First-principles data

1. rhombohedral AsSb3Se2Te4 in R3m, no. 160: r2SCAN+D3(BJ) formation energy -0.15 eV atom⁻¹
2. trigonal Mo2ZrCN2 in P3m1, no. 156: DFT-r2SCAN (remark: without LO-TO splitting) highest optical phonon frequency at Γ 649 cm^-1
3. AlB2-type HfB2 in P6/mmm, no. 191: DFT-r2SCAN lowest optical-branch frequency at the BZ center (negative for an imaginary mode) 445.9 cm^-1
4. monoclinic IrAg2Cu3 in P2/m, no. 10: SevenNet-l3i5 (machine-learned potential) lowest optical-branch frequency at the BZ center (negative for an imaginary mode) 41.93 cm^-1
5. hexagonal NaAlAsH in P63mc, no. 186, lattice fixed to that of NaAlPH: CAM-B3LYP computed E_g 5.39 eV
6. tetragonal AuO in P42/mmc, no. 131: DFT-r2SCAN lowest optical-branch frequency at the BZ center (negative for an imaginary mode) 104.8 cm^-1
7. Mn2As2O7 in C2/m: DFT-r2SCAN (remark: not the ground state) average volume per atom 12.6 Å^3/atom; vs experiment: volume 12.57 Å³/atom (295 K, diffraction)
8. SiGeCl4 in Pmn21, +3% biaxial strain in the (100) plane, other dimensions held: HISS computed smallest valence-to-conduction band gap at the same k-point 3.289 eV
9. tetragonal PdNi3Ge2 in P4mm, no. 99: DFT-PBEsol in-plane ρλ product 25.08 10⁻¹⁶ Ω m², out-of-plane (c-axis) ρλ product 33.59 10⁻¹⁶ Ω m², ν_H 0.394, longitudinal wave velocity of the polycrystalline aggregate 5.088 km/s, v_t (polycrystal) 2.128 km/s, Θ_D (elastic) 307.2 K
10. tetragonal V2RhGa in P4/mmm, no. 123: WC (remark: doubtful: it includes the strain energy of another functional's geometry) formation energy -0.34 eV atom⁻¹
11. rhombohedral MgGeN2 in R-3m, no. 166: PBEsol+D3 compression modulus 191 GPa
12. trigonal Sn2Ge5Si in P3m1, no. 156, -3% uniaxial deformation along [0001]: HISS average volume per atom 24.4 Å^3/atom
13. CsCl-type TiCo, +6.75% shear deformation between [001] and [110]: DFT-PBEsol magnetic moment per atom 0.38 Bohr magnetons per atom
14. monoclinic Mn6Bi3Se2S in C2/m, no. 12: SevenNet-l3i5 (machine-learned potential) (remark: not the ground state) compression modulus 45 GPa
15. orthorhombic CuGeO3, (001) in-plane biaxial strain of +0.5%: r2SCAN+D3(BJ) (remark: not the ground state) lowest optical-branch frequency at the BZ center (negative for an imaginary mode) 53.24 cm^-1
16. rhombohedral In4AlAs5 in R3m, no. 160: DFT-r2SCAN hole eff. mass (directional harmonic avg.) 0.081 mₑ
17. triclinic SnHfSiGeO7 in P1, no. 1: DFT (LDA) computed smallest valence-to-conduction band gap at the same k-point 3.031 eV
18. hexagonal ThTlInF6 in P-6, no. 174, +3% (0001) biaxial strain, out-of-plane dimension fixed: N12 average electronic part of the relative permittivity 3.110, isotropically averaged refractive index n(λ → ∞) 1.763
19. VW3 in Immm: MACE-MPA-0 (machine-learned potential) formation energy -0.09 eV atom⁻¹
20. monoclinic NbNi4Ga in C2/m, no. 12, (010) in-plane biaxial strain of -2%: DFT-PBEsol D(E) averaged from about 0.2 eV below to about 0.2 eV above E_F 0.577 states/eV per atom, E(ε) − E(0) 5.567 meV atom⁻¹, mean in-plane stress σ_∥ (positive = tensile) -4.005 GPa
21. AgNCO in Cmcm: vdW-DF2 (remark: doubtful: it relaxed to a cell whose proportions differ from the given one's by over 8%) average volume per atom 16.8 Å^3/atom
22. tetragonal Hf2Ag in I4/mmm, no. 139, lattice fixed to that of Ti2Ag: AM05 D(E) averaged from about 0.2 eV below to about 0.2 eV above E_F 0.642 states/eV per atom, average Fermi velocity 4.437 10⁵ m/s
23. trigonal HfTi2Te6 in P-31m, no. 162, (0001) in-plane biaxial strain of -3%: rVV10 lowest optical-branch frequency at the BZ center (negative for an imaginary mode) 68.80 cm^-1
24. tetragonal In2Al2PAs3 in P-4m2, no. 115: HSE12 (remark: without LO-TO splitting) highest optical phonon frequency at Γ 382 cm^-1